Within DFT (r2SCAN), Cr5N6 (#193) is found to have a sunlight absorbed by an opaque piece of 51 %, a daylight through a 10 nm film of 22 %, a width of hyperbolic range of 0.00 eV and a mean interband ε2 from 800 to 2500 nm of 14.
LiCuPa2S5 (Cmc21) was studied in hybrid DFT (HSE06), where its sizes of the largest moments within atomic spheres (Pa) equals 0.83 μB.
Within DFT (r2SCAN), AgPd6Hf (#123) is found to have a nearest neighbours (Hf–Pd) of 2.78 Å, a nearest neighbours (Pd–Pd) of 2.78 Å and a nearest neighbours (Pd–Ag) of 2.81 Å.
Ba3Ge2B6O16 (P-1) was studied in GW (G0W0@r²SCAN), where its computed least direct gap equals 7.73 eV, its quasiparticle weight at valence top equals 0.80, its quasiparticle weight at conduction bottom equals 0.85, its computed band gap with spin-orbit coupling equals 7.63 eV and its computed least direct gap with spin-orbit coupling equals 7.73 eV.
RuPtO4 (#65) was studied in DFT (r2SCAN), where its colour CIELAB (L*) equals 65, its colour CIELAB (a*) equals -1, its colour CIELAB (b*) equals 0.00 and its colour CIELAB (C*) equals 1.
RuBa3NaO6 (#167) was studied in r²SCAN shifted to the HSE06 gap, where its onset of direct absorption at 1 per μm equals 2.95 eV, its computed onset above band gap equals 0.02 eV, its onset of direct absorption at 10 per μm equals 3.00 eV, its direct absorption at 589 nm equals 0.00 per μm and its efficiency of an ideal solar cell 0.5 μm thick by direct absorption equals 3.8 %.
CdNa4Ge2Se6 (#5) was studied in DFT (r2SCAN), where its nearest neighbours (Ge–Se) equals 2.35 Å, its nearest neighbours (Cd–Se) equals 2.81 Å and its nearest neighbours (Na–Se) equals 2.93 Å.
Ba3TiMo2O9 (C2) was studied in r²SCAN+U, where its quadrupole coupling size (Mo) equals 3.70 MHz and its highest NQR line (Mo) equals 1.07 MHz.
IrRh (#141) was studied in DFT (r2SCAN), where its formation energy equals 0.0 eV/atom.
Al8Y3La (#160) was studied in DFT (r2SCAN), where its shear modulus equals 60.1 GPa, its Young's modulus equals 144 GPa, its Poisson ratio equals 0.20, its density equals 4.14 g/cm³, its hydrostatic bulk modulus equals 80.2 GPa and its universal anisotropy index equals 0.09.
Within r²SCAN+rVV10, UCuCsSe3 (#63) is found to have a volume of 29 Å³/atom. As measured, UCuCsSe3 (Cmcm) has a volume of 29.22 Å³/atom (153 K, diffraction).
Hf2B3 (#63) was studied in DFT (r2SCAN), where its states at the Fermi level equals 0.23 per eV per atom.
Li5CmO5 (#12) was studied in DFT (r2SCAN), where its plasma frequency equals 1.84 eV, its rms Fermi velocity equals 2.20 ×10⁵ m/s, its resistivity times mean free path equals 49.4 ×10⁻¹⁶ Ω m², its lowest plasma frequency equals 0.38 eV, its highest plasma frequency equals 3.01 eV and its resistivity times mean free path along best axis equals 25.9 ×10⁻¹⁶ Ω m².
Within DFT (r2SCAN), RbNa2AgO2 (Pnnm) is found to have a mean Bader charge (Rb) of 0.77 e, a mean Bader charge (Na) of 0.85 e, a mean Bader charge (Ag) of 0.21 e and a mean Bader charge (O) of -1.34 e.
Within r²SCAN+rVV10, Tl3PuS3 (P21/m) is found to have an effective density of valence states at 300 K of 5.8e+19 per cm³, a distance to the next valence band of its spin of 0.22 eV and a distance to the valence top of the other spin of 1.23 eV.
Within DFT (r2SCAN), Y6CS5 (#12) is found to have a shear modulus of 63.5 GPa, a Young's modulus of 157 GPa, a Poisson ratio of 0.23, a density of 4.76 g/cm³, a hydrostatic bulk modulus of 97.8 GPa and a universal anisotropy index of 0.67.